First-principles data

AsSBr [P21/m, no. 11] by PET-OMAD-S+D3(BJ) (machine-learned potential) → volume 23.0 Å³/atom
orthorhombic perovskite scandium aluminate by rigid-ion Morse (force field) → volume 9.5 Å³/atom; vs measured: volume 9.30 Å³/atom (293 K, diffraction)